{"compound": "MgGeN2", "space_group": "R3m, #160", "system": "-0.8% (0001) biaxial strain", "method": "DFT-r2SCAN", "calculated E_g^dir [eV]": 0.701, "lab value": "MgGeN2 (Pna21): band gap = 4.28 eV (film, optical transmittance)"}
{"compound": "cubic Ag2O", "method": "DFT-PBE", "remark": "doubtful: the gap is so narrow that the bands may be crossed or inverted", "calculated E_g^dir [eV]": 0.033, "lab value": "band gap = 1.2 eV (300 K)"}
{"compound": "AlSb", "system": "-0.8% axial strain in the [110] direction", "method": "PBE0", "calculated E_g^dir [eV]": 2.772, "lab value": "unstrained AlSb (F-43m): smallest direct gap = 2.22 eV (300 K, optical)"}
{"compound": "La2LuAlO6", "space_group": "C2/m, #12", "system": "-3.6% axial strain in the [010] direction", "method": "optB88-vdW", "calculated E_g^dir [eV]": 3.802}
{"compound": "CaMgF4", "space_group": "Cmc21", "system": "at 8 GPa", "method": "DFT-PBE", "calculated E_g^dir [eV]": 7.115}
{"compound": "sulvanite-type Cu3NbS4", "system": "lattice parameters set to Cu3VS4 values", "method": "DFT-HSE06", "calculated E_g^dir [eV]": 3.119}
{"compound": "zinc-blende ZrC", "space_group": "F-43m", "method": "RPBE+SOC", "calculated E_g^dir [eV]": 0.518}
{"compound": "WN2", "space_group": "Fd-3m, #227", "method": "HSE06@PBE", "calculated E_g^dir [eV]": 1.562}
{"compound": "WMoS4", "system": "sheet, +3.2% uniaxial strain along a shortest lattice vector, other dimensions held", "method": "HSE06@PBE", "calculated E_g^dir [eV]": 2.197}
{"compound": "SbFeO2F2", "space_group": "C2/c, #15", "system": "external pressure of 8 GPa", "method": "DFT-r2SCAN", "remark": "doubtful", "calculated E_g^dir [eV]": 1.135}
{"compound": "ordered Sn0.5Ge0.5Te", "space_group": "R-3m, #166", "system": "under biaxial strain of +1.6% in the (0001) plane, other dimensions fixed", "method": "DFT-PBEsol", "remark": "doubtful: the gap is so narrow that the bands may be crossed or inverted", "calculated E_g^dir [eV]": 0.202}
{"compound": "polar orthorhombic ZrO2", "system": "+2.4% uniaxial deformation along [100], cell otherwise fixed", "method": "HSE06@PBE", "calculated E_g^dir [eV]": 6.035, "lab value": "unstrained ZrO2 (monoclinic, P21/c): smallest direct gap = 5.3 eV (electron energy loss spectroscopy)"}
{"compound": "CuBiAsCl", "space_group": "R3m, #160", "system": "external pressure of 1 GPa", "method": "PBE+D3", "calculated E_g^dir [eV]": 0.561}
{"compound": "Na2GeO3", "space_group": "Cmc2_1, #36", "system": "external pressure of 20 GPa", "method": "HSE06@PBE", "calculated E_g^dir [eV]": 4.762}
{"compound": "GaTaC2", "space_group": "P6_3mc, #186", "method": "PBE0", "calculated E_g^dir [eV]": 2.575}
{"compound": "SnGe7S2Se6", "space_group": "Pm, #6", "system": "+1.6% (001) biaxial strain", "method": "DFT-PBEsol", "calculated E_g^dir [eV]": 0.825}
{"compound": "rock-salt RbBr", "space_group": "Fm-3m", "method": "GW (G0W0 from PBE)", "calculated E_g^dir [eV]": 6.870, "lab value": "band gap = 7.2 eV (NaCl structure)"}
{"compound": "K2TaNbO6", "space_group": "P4/mmm, #123", "method": "GW (G0W0 from PBE)", "calculated E_g^dir [eV]": 3.069}
{"compound": "SrAl2ZrO6", "space_group": "P4/mmm, #123", "system": "external pressure of 4 GPa", "method": "HSE06@PBE", "calculated E_g^dir [eV]": 4.330}
{"compound": "YLuO3", "space_group": "P3m1", "method": "HSE06@PBE", "calculated E_g^dir [eV]": 5.945}
{"compound": "h-BN", "system": "+1% axial strain in the [11-20] direction", "method": "r²SCAN+rVV10", "calculated E_g^dir [eV]": 4.088, "lab value": "BN (hexagonal (layered), P63/mmc): smallest direct gap = 6.42 eV (film, 300 K, photocurrent excitation spectroscopy)"}
{"compound": "ordered Ge0.25Si0.75O2", "space_group": "P321, #150", "method": "GLLB-SC", "calculated E_g^dir [eV]": 7.962}
{"compound": "KCl", "method": "HSE06@PBE", "calculated E_g^dir [eV]": 6.524, "lab value": "band gap = 8.7 eV (single crystal, direct)"}
{"compound": "ordered In0.5Ga0.5As", "space_group": "P3m1, #156", "method": "PBE0", "calculated E_g^dir [eV]": 1.061, "lab value": "In0.5Ga0.5As (alloy, F-43m): band gap = 0.72 eV (polycrystal, 300 K, direct, n = 5e16 to 2.5e18 cm-3, photoconductivity)"}